Simulation summary

According to PBE, Ba2ZrTiO6 [P4mm] (remark: without LO-TO splitting) has a highest phonon wavenumber at q = 0 (without LO–TO splitting) of 726 1/cm.
According to PET-OMat-S (machine-learned potential), hcp Ni [P63/mmc] (+1.5% biaxial strain in the (0001) plane) (remark: without LO-TO splitting) has a highest phonon wavenumber at q = 0 (without LO–TO splitting) of 290 1/cm.
At the PET-MAD-S 1.6 (machine-learned potential) level, tetragonal Ir2Ag2AlAs [P4mm] shows an atomic volume of 17.0 Å³/atom.
According to PET-MAD-S 1.6 (machine-learned potential), Cu3Au-type PaIr3 (under biaxial strain of +1.2% in the (001) plane) has an atomic volume of 17.3 Å³/atom. In experiments on unstrained PaIr3 (Pm-3m), the volume is 16.57 Å³/atom (diffraction).